Mn2RuAl5 (Imm2)
functional: DFT-PBEsol
V/N: 13.1 Å^3/atom

Ti4In2C (I4_1/amd)
functional: DFT-r2SCAN
V/N: 16.3 Å^3/atom

GeI2 (P-3m1)
functional: DFT (LDA)
V/N: 33.3 Å^3/atom
experiment: GeI2 (P-6m2): volume = 32.94 Å³/atom (diffraction)

Pd3Pt3NiSn (Amm2)
functional: SOGGA
V/N: 14.6 Å^3/atom

Rb3AuSn4 (Pmmn)
functional: DFT-HSE06
V/N: 40.4 Å^3/atom

VW3 (Immm)
functional: PET-OMAD-S (machine-learned potential)
V/N: 15.0 Å^3/atom

Cr3CoTe8 (C2/m)
functional: r²SCAN+rVV10
V/N: 25.2 Å^3/atom

La3Au3As2PH3 (R3)
functional: vdW-DF2
V/N: 20.9 Å^3/atom

MnRuIrGe (F-43m)
functional: DFT-r2SCAN
V/N: 13.6 Å^3/atom

Hf3AuCu2Zn3 (P-62m)
functional: DFT-PBEsol
V/N: 16.1 Å^3/atom

ordered BiTa0.5Nb0.5O4 (P2)
functional: WC
V/N: 13.2 Å^3/atom

K2NaIrBr6 (C2/m)
functional: PET-MAD-S 1.6 (machine-learned potential)
V/N: 32.5 Å^3/atom